DFT results

| formula | symmetry | case | theory | remark | result | measured |
|---|---|---|---|---|---|---|
| Sc3Al2Ga2N7 | R3m | - | PBEsol | - | electron effective mass 0.45 m₀ | - |
| AlCoLiNb | F-43m, No. 216 | -2.4% [110] uniaxial strain | LDA | - | volume per atom 12 Å^3/atom | - |
| ZnO | Pm-3m | - | revTPSS | - | theoretical Eg 0.0 eV | ZnO (P63mc): band gap 3.37 eV (powder, 10 K, photoluminescence) |
| CaNO2Ta | P4mm, No. 99 | - | SevenNet-l3i5 (machine-learned potential) | without LO-TO splitting | highest phonon wavenumber at q = 0 (without LO–TO splitting) 760 cm⁻¹ | - |